Simulation summary

AgNO3 (R-3c), on the lattice of NaNO3 by DFT (PBEsol) → nearest-neighbor distance averaged over all atoms 1.492 angstrom, average distance from the Ag site to its 6 nearest neighbors 2.391 angstrom
AlB2-type B₂Y (P6/mmm, No. 191) by DFT (PBEsol) → elastic modulus C33 348.1 GPa, elastic modulus C44 171.5 GPa, ν_VRH 0.146, longitudinal acoustic velocity (polycrystalline average) 8.642 km s⁻¹, polycrystalline transverse sound velocity 5.566 km s⁻¹, Debye temperature from elastic constants 798.5 K
half-Heusler NiSbSc, pressure: 10 GPa by GW (G₀W₀@PBE) → calculated VBM–CBM gap 0.70 eV [observed: NiSbSc (F-43m) at ambient pressure: band gap = 0.38 eV (Arrhenius fit of resistivity)]
Ru₃Ti₂W (P4/mmm, No. 123) by DFT (PBE) → average DOS within approximately ±0.2 eV of the Fermi level 0.667 states/eV per atom
C₂Ta₂TiV (P3m1, No. 156) by MACE-MPA-0 (machine-learned potential) → lowest zone-center optical phonon frequency (negative if imaginary) 67.16 cm-1
cubic Laves phase CaIr₂, constrained to the YIr₂ lattice by r2SCAN meta-GGA → calculated VBM–CBM gap 0.00 eV [observed: unstrained CaIr2 (Fd-3m): band gap = 0 eV (a metal, no gap)]
B2 OsTi by AM05 → average volume per atom 14.3 Å^3/atom [observed: volume = 14.47 Å³/atom (diffraction)]
sphalerite SeZn, biaxial ε_∥ = +1%, (111) plane by DFT (PBEsol) → average volume per atom 22.6 Å^3/atom [observed: unstrained SeZn (F-43m): volume = 22.76 Å³/atom (diffraction)]
F₆NiRb₂ (Fm3̄m, No. 225) by DFT (PBEsol) → length of lattice vector a 8.411 angstrom, volumetric mass density 3.836 g/cc, nearest-neighbor distance averaged over all atoms 2.055 angstrom [observed: a = 8.45 Å (cubic)]
alpha-Sn (Fd3̄m, No. 227), +2% strain applied along the [111] axis by DFT (PBEsol) → length of lattice vector a 6.563 angstrom, volumetric mass density 5.581 g/cc, nearest-neighbor distance averaged over all atoms 2.838 angstrom, shortest Sn–neighbor distance in the first coordination shell 2.838 angstrom, distance from Sn to its farthest first-shell neighbor 2.855 angstrom, strain averaged over the two transverse directions -0.496 % [observed: unstrained Sn (gray, Fd-3m): a = 6.489 Å (298 K); unstrained Sn (grey, diamond, Fd-3m): density = 5.75 g/cm³ (298 K)]
ordered Mg₀.₅Zn₀.₅Se (P6₃mc, No. 186) by DFT (PBEsol) → Debye temperature from elastic constants 250.3 K
In2AlP2As (I-4m2) by HSE06@PBE → calculated VBM–CBM gap 1.63 eV